First-principles data

- (010) gamma-Y2Si2O7 surface, 16.2 Å film: r2SCAN E_vac − E_VBM 6.73 eV
- (100) Na6PbO5 surface (I4mm), 7.8 Å film: optB88-vdW E_vac − E_VBM 3.92 eV
- (100) Pt3Ge2 surface (Cmcm), 3.5 Å film: optB88-vdW E_vac − E_VBM 5.24 eV
- (11-20) PbSiC2 surface (P3m1), 3.4 Å film: rSCAN E_vac − E_VBM 5.02 eV
- MoSeS (P-3m1), nanosheet, 2 layers: rSCAN E_vac − E_VBM 6.06 eV
- (10-10) Cd3Zn3TeS2Se3 surface (P31m), 18.9 Å film: r2SCAN E_vac − E_VBM 5.84 eV
- (0001) hexagonal La2O3 surface, 18.1 Å film: PBE+D3 E_vac − E_VBM 5.46 eV
- alpha-GeSe, nanosheet, 4 layers: HSE06@PBE E_vac − E_VBM 4.82 eV [lab value: GeSe (orthorhombic (GeS-type, Pnma)): ionisation energy = 5.47 eV (photoemission)]
- (010) Mg3Zn2O5 surface (Immm), 4.2 Å film: HSE06@PBE E_vac − E_VBM 6.54 eV
- vacancy-ordered double perovskite Cs2TeCl6 (Fm-3m), (111) surface, 18.1 Å film: PBE E_vac − E_VBM 6.28 eV
- (11-20) CdHgSTe surface (P3m1), 4.4 Å film: PBEsol E_vac − E_VBM 5.59 eV
- Sb4Se3Te3 (Pm), sheet, 2 layers: r2SCAN+D3(BJ) E_vac − E_VBM 4.79 eV
- (11-20) HfSiC2 surface (R3m), 4.9 Å film: PBE E_vac − E_VBM 3.69 eV
- rutile ZnF2 (P42/mnm), (110) surface, 13.6 Å film: TPSS E_vac − E_VBM 8.20 eV
- ThTe3 (P21/m), nanosheet, 2 layers: rVV10 E_vac − E_VBM 5.62 eV
- MgIn2Se4 (R-3m), nanosheet, 2 layers: vdW-DF-cx E_vac − E_VBM 5.26 eV
- ZrO2 (Pca21), (100) surface, 7.9 Å film: HSE06@PBE E_vac − E_VBM 8.53 eV
- (11-20) CuInSSe surface (P3m1), 6.0 Å film: MS2 E_vac − E_VBM 5.07 eV
- In2BrI (Amm2), nanosheet, 3 layers: LDA (remark: doubtful) E_vac − E_VBM 4.46 eV
- (10-10) wurtzite InN surface (P63mc), 12.3 Å film: LDA E_vac − E_VBM 5.46 eV
- (11-20) PtCoOSe surface (R3m), 6.3 Å film: PBE E_vac − E_VBM 5.03 eV
- (001) rutile GeO2 surface (P42/mnm), 7.3 Å film: PBE+D3(BJ) E_vac − E_VBM 7.05 eV
- (001) theta-Al2O3 surface, 10.9 Å film: r2SCAN+D4 E_vac − E_VBM 6.90 eV
- PbSe (Cmcm), nanosheet, 4 layers: PBEsol E_vac − E_VBM 4.48 eV